Simulation summary

Sn3SSe5 (space group P3m1, trigonal) by optB88-vdW -> hole effective mass (harmonic mean over directions) 0.602 m₀
mercury zinc telluride Hg2ZnTe3 (space group C2, monoclinic) by PBE (remark: doubtful) -> hole effective mass (harmonic mean over directions) 0.510 m₀
ordered Si0.5Ge2.5N4 (space group Pm, monoclinic) by mBJ (remark: doubtful) -> hole effective mass (harmonic mean over directions) 6.364 m₀
1T-hafnium disulphide, +2% axial strain along [1-100] at fixed cross-section by LDA -> hole effective mass (harmonic mean over directions) 0.654 m₀
In2AlP3 (space group P3m1), -1.6% uniaxial strain along [0001] by PBE -> hole effective mass (harmonic mean over directions) 0.203 m₀, total energy per atom referenced to zero strain 2.402 meV atom⁻¹, axial stress under uniaxial loading (tensile positive) -1.858 GPa
ZnMgSiO4 (space group I212121, orthorhombic), +4.5% shear deformation between [010] and [100] by PBEsol+D3 (remark: doubtful) -> hole effective mass (harmonic mean over directions) 3.140 m₀
Sn3GeSi2N8 (space group Pm, monoclinic), -3.6% biaxial strain parallel to (001) by PBEsol (remark: doubtful) -> hole effective mass (harmonic mean over directions) 1.581 m₀
MgSr2TeO6 (space group C2/m, monoclinic) by PBE (remark: doubtful) -> hole effective mass (harmonic mean over directions) 1.632 m₀
MoW3S4Se4 (space group P3m1, trigonal), -3% biaxial strain parallel to (0001) by PBE+D3(BJ) (remark: doubtful) -> hole effective mass (harmonic mean over directions) 0.793 m₀
TaNbO5 (space group P2/m) by r2SCAN -> hole effective mass (harmonic mean over directions) 1.729 m₀
NaO3F (space group P213) by r2SCAN -> hole effective mass (harmonic mean over directions) 5.948 m₀
tungstenite (tungsten disulphide) (space group P63/mmc, hexagonal), +3% biaxial strain parallel to (0001), zero out-of-plane strain by rVV10 -> hole effective mass (harmonic mean over directions) 0.617 m₀, total energy per atom referenced to zero strain 27.45 meV atom⁻¹, average in-plane stress (tensile positive) 7.420 GPa [experiment: WS2 (single layer, P63/mmc): hole mass 0.4 m_e (monolayer, film, 110 K, ARPES)]
ZrNBr (space group Pmmn), +1.6% biaxial strain in the (001) plane, other dimensions held by PBE+D3(BJ) (remark: doubtful) -> hole effective mass (harmonic mean over directions) 0.643 m₀
scandium aluminum oxide ScAl3O6 (space group R3, rhombohedral) by PBE (remark: doubtful) -> hole effective mass (harmonic mean over directions) 1.080 m₀
BST50 (space group Pm, monoclinic), +1.6% biaxial strain parallel to (100) by PBEsol (remark: doubtful) -> hole effective mass (harmonic mean over directions) 1.199 m₀
MoS2, sheet, +1.2% biaxial strain in its plane by non-SCC DFTB+LJ (tight binding) -> hole effective mass (harmonic mean over directions) 0.630 m₀, total energy per atom referenced to zero strain 5.849 meV atom⁻¹, mean in-plane 2D stress (positive = tensile) 2.483 N/m
lanthanum aluminum lutetium oxide LaAlLu2O6 (space group Amm2, orthorhombic) by PW91 (remark: doubtful) -> hole effective mass (harmonic mean over directions) 2.574 m₀
Sn3Ge5S3Se5, atomically thin sheet by r2SCAN+rVV10 -> hole effective mass (harmonic mean over directions) 0.343 m₀
zirconium orthosilicate (space group P321, trigonal), lattice fixed to that of GeSiO4 by PBE -> hole effective mass (harmonic mean over directions) 3.967 m₀
ordered Ge0.75Si0.25O2 (space group C2/m, monoclinic), under uniaxial strain of -1.6% in the [001] direction by GLLB-SC -> hole effective mass (harmonic mean over directions) 1.523 m₀
MoWSSe3 (space group P3m1, trigonal) by GFN1-xTB (tight binding) (remark: doubtful: it relaxed to a cell whose proportions differ from the given one's by over 8%) -> hole effective mass (harmonic mean over directions) 0.685 m₀
scandium mononitride (space group P63/mmc, hexagonal), -0.75% biaxial strain parallel to (0001) by LDA (remark: doubtful: the gap is so narrow that the bands may be inverted) -> hole effective mass (harmonic mean over directions) 0.329 m₀
SiH (space group P-3m1, trigonal), -3% biaxial strain parallel to (0001), zero out-of-plane strain by r2SCAN+D3(BJ) (remark: doubtful) -> hole effective mass (harmonic mean over directions) 0.291 m₀
In2Cu2S3Se (space group C2, monoclinic) by PBE+D4+U -> hole effective mass (harmonic mean over directions) 0.236 m₀
ordered Sc0.5In0.5N (space group R-3m, rhombohedral) by PBEsol -> hole effective mass (harmonic mean over directions) 0.413 m₀, Voigt–Reuss–Hill shear modulus 121.2 GPa, polycrystalline Young's modulus (Hill) 301.6 GPa, elastic stiffness coefficient c11 382.6 GPa, elastic stiffness coefficient c12 112.2 GPa
Li4AgBr5 (space group I4/mmm) by PBEsol -> hole effective mass (harmonic mean over directions) 0.508 m₀
calcite-type cadmium carbonate by RPBE -> hole effective mass (harmonic mean over directions) 2.012 m₀
scandium yttrium oxide ScYO3 (space group R3c, rhombohedral), under uniaxial strain of -2.25% in the [0001] direction by mBJ -> hole effective mass (harmonic mean over directions) 1.855 m₀
h-boron nitride (space group P63/mmc, hexagonal), -3% biaxial strain parallel to (0001) by rev-vdW-DF2 (remark: doubtful) -> hole effective mass (harmonic mean over directions) 0.937 m₀
Zr2N2O (space group P1, triclinic), under uniaxial strain of -3% in the [001] direction by PBE (remark: doubtful) -> hole effective mass (harmonic mean over directions) 0.947 m₀
CdPbSSe (space group R3m), +0.5% biaxial strain in the (11-20) plane by PBE -> hole effective mass (harmonic mean over directions) 0.433 m₀
ScSbSeTe2 (space group P21/m), -4.5% biaxial strain in the (001) plane, other dimensions held by PBEsol -> hole effective mass (harmonic mean over directions) 0.378 m₀